First-principles data

Calculations on TlGa5I6 in C2/m with r²SCAN+rVV10 yield a ΔE_hull of 117 meV atom⁻¹, a cohesive energy of 2.52 eV per atom, a theoretical density of 5.11 g cm⁻³ and a heat of formation with spin-orbit effects included of -0.315 eV per atom.
Calculations on ferric oxide in Pna2_1, no. 33 with r²SCAN+U yield a Fe 3d electron count per atom (filled states) of 5.7, a centre of gravity of the occupied Fe 3d states with respect to the top of the valence band of -5.55 eV, an O 2p electron count per atom (filled states) of 5.2 and a centre of gravity of the occupied O 2p states with respect to the top of the valence band of -2.96 eV.
Calculations on Pd2CuIn3 in P4/mmm, no. 123 with r²SCAN yield an enthalpy of formation of -0.35 eV per atom.
Calculations on Ba5In4Bi5 in P4nc, no. 104 with r²SCAN+rVV10 yield a bulk modulus B of 34 GPa.
With r²SCAN, we obtain for Sc3ZrPt4 in I4/mmm, no. 139 an average Bader volume of Sc of 10.2 Å3, an average Bader volume of Zr of 12.9 Å3 and an average Bader volume of Pt of 25.2 Å3.
Calculations on Li2MnGe3O8 in R-3m, no. 166 with r²SCAN+U yield an O 2p electron count per atom (filled states) of 5.1 and a centre of gravity of the occupied O 2p states with respect to the top of the valence band of -4.38 eV.
Calculations on Zn3(TeO3)2Cl2 in C2/m, no. 12 with r²SCAN+rVV10 yield a mh* along b of 0.76 m_0, a hole effective mass at 10° from [10−1] of 4.5 m_0 and a hole effective mass at 2° from [101] of 25 m_0.
Calculations on manganese antimonate in P321, no. 150 with HSE yield a calculated band gap of 1.95 eV. In the lab, MnSb2O6 (P321) shows a band gap of 1.78 eV (nanostructure, photoacoustic spectroscopy).
With r²SCAN, we obtain for ScHf3Ga12 in P4mm, no. 99 a product of resistivity and electron mean free path along the least favourable axis of 34.0 ×10⁻¹⁶ Ω m².
With r²SCAN, we obtain for CaSn7 in Fm-3m, no. 225 an imaginary part of the dielectric constant due to interband transitions at 0.5 eV of 364, an imaginary part of the dielectric constant due to interband transitions at 0.75 eV of 202, an imaginary part of the dielectric constant due to interband transitions at 1 eV of 86, an imaginary part of the dielectric constant due to interband transitions at 1.25 eV of 48, an imaginary part of the dielectric constant due to interband transitions at 1.5 eV of 32 and an imaginary part of the dielectric constant due to interband transitions at 2 eV of 21.
Calculations on BaFeNpO5 in C2/c, no. 15 with r²SCAN+U shifted to the HSE06 gap yield a calculated blueshift of the absorption onset from the bandgap of 0.70 eV, a threshold energy for direct absorption of 10 per micrometer of 3.36 eV, an absorption coefficient at 589 nm from direct transitions of 0.00 per μm and a η_max of an ideal 0.5 μm thick solar cell (direct transitions only) of 11.6 %.
Calculations on CrV16O41 in Pmm2, no. 25 with r²SCAN+U+rVV10 yield a me* (DOS) of 3.8 m_0, an electron effective density of states (Nc) at 300 K of 1.9e+20 cm^-3, an energy difference from the first conduction band to the next with the same spin of 0.02 eV, a separation between Ec↑ and Ec↓ of 0.05 eV, a mh* of 13 m_0 and a hole density-of-states effective mass of 4.0 m_0.
With r²SCAN+rVV10, we obtain for PdV2Te6 in C2/m a net spin moment of 0.00 μB/atom.
Calculations on Ca2Co in I4/mmm with r²SCAN yield an atomic volume of 28.0 Å³ per atom.
With r²SCAN, we obtain for MgCo2In5 in P4_2/m, no. 84 a d ln M/d ln V of 1.66 and a bulk modulus (K) of 80.5 GPa.
With r²SCAN, we obtain for LaMg9Ga3 in C2/m, no. 12 an imaginary part of the dielectric constant due to interband transitions at 0.5 eV of 107, an imaginary part of the dielectric constant due to interband transitions at 0.75 eV of 76, an imaginary part of the dielectric constant due to interband transitions at 1 eV of 64, an imaginary part of the dielectric constant due to interband transitions at 1.25 eV of 51, an imaginary part of the dielectric constant due to interband transitions at 1.5 eV of 40 and an imaginary part of the dielectric constant due to interband transitions at 2 eV of 23.
Calculations on C15 HfNi2 in Fd-3m with r²SCAN yield an unscreened Drude plasma energy of 3.16 eV, a lowest plasmon energy of 15.93 eV, a quasi-static Q_LSPR (−ε1/ε2) at 633 nm of 0.53, a solar absorptivity of the opaque material of 35 %, a light transmittance τv of a 10 nm layer of 19 % and an avg. Im ε_inter for λ from 800 to 2500 nm of 50.
With r²SCAN, we obtain for La4CrOS6 in Cm, no. 8 an enthalpy of formation of -2.43 eV per atom.
With r²SCAN, we obtain for ScAgAuAl in F-43m, no. 216 a density of states at the Fermi level of 0.37 per eV per atom.
With r²SCAN, we obtain for Co8MnS8 in Fm-3m, no. 225 an unscreened Drude plasma energy of 1.54 eV, a lowest plasmon energy of 22.18 eV, a quasi-static Q_LSPR (−ε1/ε2) at 633 nm of 0.11, a solar absorptivity of the opaque material of 44 %, a light transmittance τv of a 10 nm layer of 27 % and an avg. Im ε_inter for λ from 800 to 2500 nm of 34.
Calculations on LiZr2(PO4)3 in P21/c with r²SCAN shifted to the HSE06 gap yield a threshold energy for direct absorption of 1 per micrometer of 6.38 eV, a calculated blueshift of the absorption onset from the bandgap of 0.08 eV, a threshold energy for direct absorption of 10 per micrometer of 6.59 eV, an absorption coefficient at 589 nm from direct transitions of 0.00 per μm and a η_max of an ideal 0.5 μm thick solar cell (direct transitions only) of 0.0 %.
Calculations on Y2Pd2In in Immm, no. 71 with r²SCAN yield a Vzz(Y) of 3.20 ×10²¹ V/m², an yttrium electric field gradient (EFG) asymmetry parameter of 0.08, a Vzz(Pd) of 14.0 ×10²¹ V/m², a palladium electric field gradient (EFG) asymmetry parameter of 0.00, a magnitude of the Pd quadrupole coupling constant of 223 MHz and a frequency of the uppermost Pd NQR line of 66.9 MHz.
With r²SCAN+rVV10, we obtain for KEuGeS4 in P2_1, no. 4 a perceptual lightness L* of 43, a CIE 1976 a* coordinate of 2, a b* value of -6 and a CIELAB chroma of 6.
With r²SCAN, we obtain for BaMg4Ag2Au in R-3m, no. 166 a product of resistivity and electron mean free path along the least favourable axis of 33.6 ×10⁻¹⁶ Ω m² and a spin polarization of the current of 10 %.